| Formula | Symmetry | Case | Method | Remark | Result | measured |
|---|---|---|---|---|---|---|
| antiferrodistortive strontium titanium trioxide | - | - | HSE03 | - | calculated maximum gap around the Fermi energy 3.231 eV; calculated E<sub>LUMO</sub> − E<sub>HOMO</sub> 3.231 eV | band gap 3.22 eV (perovskite, single crystal, 8 K, photoluminescence) |
| 6H-zinc monosulfide | P6<sub>3</sub>mc, #186 | neutral native Zn interstitial, 36 atoms/cell | PBE0@PBE | doubtful | calculated maximum gap around the Fermi energy 1.996 eV | undoped ZnS (6H, P63mc): band gap 3.84 eV |
| thallium tetrafluoroaluminate (TlAlF<sub>4</sub>) | P4/mmm, #123 | O substituting for F (1-fold site), 12.5% O-doped | DFT (r2SCAN) | - | calculated maximum gap around the Fermi energy 3.007 eV; calculated E<sub>LUMO</sub> − E<sub>HOMO</sub> 0.000 eV | - |
| lithium metagermanate (Li<sub>2</sub>GeO<sub>3</sub>) | Cmc2<sub>1</sub>, #36 | F substituting for O (4-fold site), substituted fraction x = 1/18 | HSE06@PBE | - | calculated maximum gap around the Fermi energy 2.642 eV; calculated E<sub>LUMO</sub> − E<sub>HOMO</sub> 1.592 eV; net μ<sub>spin</sub> per cell 1 μB; largest atomic spin magnetic moment 0.209 μB | undoped Li2GeO3 (Cmc21): optical gap 6.0 eV |